Calculations on NaAlSiS4 (I-4) with LDA yield an E_f of -1.0 eV/atom.
With r²SCAN, we obtain for Li2ZnAl (F-43m) a ρ(300 K) of 6 micro-ohm cm.
With r2SCAN+rVV10, we obtain for PTO (R3m) a magnetization M of 0.0 Bohr magnetons per atom.
Calculations on NaSnAs (P6₃mc) with HSE06 yield a calculated electronic band gap of 0.7 eV. Measurements on it find a band gap of 0.65 eV (powder, diffuse reflectance).
Calculations on Mo₄Ni₃Al₅B₄ (I4̄m2) with r²SCAN yield a cell volume per atom of 11 Å³/atom.
Calculations on aluminium phosphate (I4̄) with HSE06 yield an E_f of -2.8 eV/atom. When AlPO4 (berlinite, P3121) is measured, the formation enthalpy is -1733.4 kJ/mol (298.15 K).
With r2SCAN, averaged at 300 K, we obtain for MgMnSeS (P4/nmm) a ⟨mh*⟩ of 0.39 m_0.
With r²SCAN, we obtain for TaNbO₅ (P1̄) an ion-clamped dielectric constant of 5.43.
With r2SCAN+rVV10, we obtain for Zr₂Si₃Te (Cmcm) a cell volume per atom of 20 Å³/atom.
With r²SCAN, we obtain for Tc₃Pt₄B₅ (P6̄m2) a crystallographic density Dx of 13.67 g/cm3, an energy above the lowest-energy combination of other phases of 43 meV per atom, a crystal binding energy relative to isolated atoms of 6.36 eV/atom and a Fermi-level density of states of 0.49 per eV per atom.
Calculations on TbMg3 (Fm-3m) with r²SCAN (remark: 4f levels left out) yield a calculated electronic band gap of 0.0 eV.
Calculations on SrCaHg₄ (P6/mmm) with r²SCAN yield an E_f of -0.5 eV/atom.
With r2SCAN, of the electrons alone, at long wavelengths, we obtain for sodium aluminum fluoride (R3) a Δn of 0.000 and a refraction index of 1.350. In the lab, Na3AlF6 (P21/c) shows a refractive index of 1.35 (at 5000 nm). In the lab, Na3AlF6 (cryolite, P21/c) shows a size of the birefringence of 0.001 (single crystal, at 589 nm).
Calculations on Li4SrP2 (R-3m) with r²SCAN yield a calculated Eg (direct) of 2.22 eV.
Calculations on mercuric sulfate (Pmn2₁) with HSE06 yield a calculated electronic band gap of 3.2 eV. Experimentally, it has a band gap of 4.13 eV (298 K, UV-Vis-NIR transmittance).
Calculations on MgCdSi₂As₄ (I4̄) with r2SCAN, of the electrons alone, at long wavelengths yield a Δn of 0.008 and a refraction index of 3.150.